| Compound | Symmetry | Functional | Remark | Bulk modulus [GPa] | measured |
|---|---|---|---|---|---|
| chalcopyrite silver gallium telluride | - | r2SCAN meta-GGA | - | 47 | bulk modulus = 41.21 GPa (powder) |
| Sc2AlN3 | C2/c, #15 | PET-OMat-S (machine-learned potential) | - | 209 | - |
| InBSb2 | P-4m2 | PET-MAD-S 1.6 (machine-learned potential) | - | 62 | - |
| SnSi9 | I-4m2, #119 | DFT (PBE) | - | 81 | - |
| TiNb4C2N3 | R-3m, #166 | PET-MAD-S 1.6 (machine-learned potential) | - | 258 | - |
| TiTaC | P3m1, #156 | SevenNet-l3i5 (machine-learned potential) | doubtful: the cell is unstable against strain in DFT | 170 | - |
| Ga2Al2SbAs3 | Cm, #8 | GFN1-xTB (tight binding) | - | 60 | - |
| Y2AlN3 | I4/mmm, #139 | PET-OMat-S (machine-learned potential) | - | 142 | - |